Calculations on NaCl-type barium selenide with the RPA on the volume (on r2SCAN's orbitals) yield a RPA equilibrium volume of 36.01 Å^3/atom. Experimentally, it has a volume of 35.94 Å³/atom (diffraction).